First-principles data

We ran r²SCAN+D3(BJ) on LaYAl2O6 in R32 (+3.6% uniaxial strain along [11-20]) and found that its volume is 10.7 Å³/atom.

When BiSb3Se6 in R3m (-4.5% biaxial strain in the (0001) plane) is calculated with LDA, the volume is 24.8 Å³/atom.

When the lutetium hafnium tantalum oxide LuHf2TaO8 in No. 82 is calculated with SCAN (remark: doubtful: it includes the strain energy of another functional's geometry), the formation energy is -3.68 eV/atom.

We ran GFN1-xTB (tight binding) on the indium gallium scandium nitride InGa6ScN8 in No. 111 (remark: without LO-TO splitting) and found that its highest zone-center phonon frequency is 536 cm-1.

When the barium magnesium phosphide BaMg2P2 in No. 164 (-1.2% (10-10) biaxial strain) is calculated with MACE-MPA-0+D3(BJ) (machine-learned potential), the energy relative to the unstrained cell is 2.715 meV/atom and the mean in-plane stress, positive in tension is -1.534 GPa.

When PbSi3C3Sn in No. 8 is calculated with PET-OMat-S (machine-learned potential), the formation energy is 0.57 eV/atom.

When rock-salt SnSb in Fm-3m is calculated with r²SCAN, the volume is 28.9 Å³/atom. As measured, it has a volume of 28.79 Å³/atom (diffraction).

We ran PBE0@PBE on LiAgClBr in No. 123 (under biaxial strain of +2.4% in the (100) plane, other dimensions fixed) and found that its computed smallest direct gap is 4.930 eV.

When intermetallic Fe2PtPd in No. 139 is calculated with GGA-PBE, the formation energy is -0.15 eV/atom.

When the hafnium tantalum carbide HfTaC2 in No. 166 is calculated with GGA-PBEsol, the volume is 11.5 Å³/atom.

We ran GGA-PBEsol on the niobium oxide Nb2O5 in No. 139 and found that its formation energy is -2.59 eV/atom. As measured, Nb2O5 (phase not stated) has a formation enthalpy of -2.815 eV/atom (298 K).

When tetragonal SrTiO3 is calculated with SevenNet-0 (machine-learned potential), the volume is 12.3 Å³/atom. As measured, SrTiO3 (I4/mcm) has a volume of 11.84 Å³/atom (diffraction).

We ran r²SCAN on Ba4Hf3ZrS12 in P-1 (-1% uniaxial strain along [001]) and found that its longest distance from Ba to its first shell of neighbours is 3.444 Å and its mean transverse strain is 0.275 %.

When Co4GeSi3 in R3 (+2% uniaxial strain along [11-20]) is calculated with GGA-PBEsol, the energy relative to the unstrained cell is 3.992 meV/atom and the uniaxial stress, positive in tension is 5.822 GPa.

When the hafnium zirconium niobium oxide Hf2ZrNbO8 in No. 25 is calculated with GGA-PBEsol, the density is 8.599 g/cm³, the mean distance to the nearest neighbour is 2.058 Å, the lattice constant a is 3.559 Å, the lattice constant b is 3.559 Å, the lattice constant c is 10.20 Å and the mean distance from the Nb site to its 4 nearest neighbours is 2.040 Å.

We ran GGA-PBEsol on GaSb2P2As in P3m1 and found that its density of states within about 0.2 eV of the Fermi level is 0.266 states/eV per atom.

When the hafnium zirconium carbide Hf2Zr3C5 in No. 166 (+1% (10-10) biaxial strain) is calculated with GGA-PBE, the lattice constant a is 3.309 Å, the lattice constant c is 40.98 Å, the density is 8.790 g/cm³, the mean distance to the nearest neighbour is 2.340 Å, the shortest distance from Hf to its first shell of neighbours is 2.330 Å and the longest distance from Hf to its first shell of neighbours is 2.350 Å.

When Ag3NO4 in P-43n is calculated with GGA-PBEsol, the volume is 12.2 Å³/atom.

When the sodium lanthanum neodymium oxide Na2LaNdO4 in No. 119 (uniaxially strained by +3% along [110], zero transverse strain) is calculated with GGA-PBEsol, the mean distance to the nearest neighbour is 2.397 Å, the shortest distance from O to its first shell of neighbours is 2.352 Å and the longest distance from O to its first shell of neighbours is 2.432 Å.

When the calcium scandium titanium oxide CaSc2TiO6 in No. 44 is calculated with GGA-PBEsol (remark: doubtful), the hole mass (harmonic mean over directions) is 1.824 m_e.

We ran GGA-PBE on Co3PtGeSi3 in No. 146 and found that its volume is 12.2 Å³/atom.

We ran LDA on the zirconium titanium oxide ZrTiO4 in No. 119 (uniaxially strained by +2.4% along [110]) and found that its volume is 12.6 Å³/atom.

We ran GGA-PBEsol on a sheet of GeBi2Te4 and found that its mean in-plane Young's modulus of the sheet is 81.24 N/m and its hole mass (harmonic mean over directions) is 0.567 m_e.

When Ga3AsSb2 in No. 119 is calculated with MACE-MPA-0+D3(BJ) (machine-learned potential) (remark: without LO-TO splitting), the highest zone-center phonon frequency is 235 cm-1.